Computed values

tetragonal Rh₇AsP₃ in I4/mmm, #139
functional: r2SCAN meta-GGA
shear modulus: 63 GPa
Young's modulus: 170 GPa

hexagonal K₅Cu₃Hf₄O₁₂ in P6̄2m, #189
functional: HSEsol
atomic volume: 14.4 Å³/atom

hexagonal copper germanate in P6̄2m, #189
functional: r2SCAN+U+rVV10
atomic volume: 13.9 Å³/atom
experiment: CuGeO3 (Pmma): volume = 11.95 Å³/atom (diffraction)

cubic SrCu₇O₁₂ (111) in Im3̄, #204
functional: r2SCAN meta-GGA
specific surface energy: 1.20 J m-2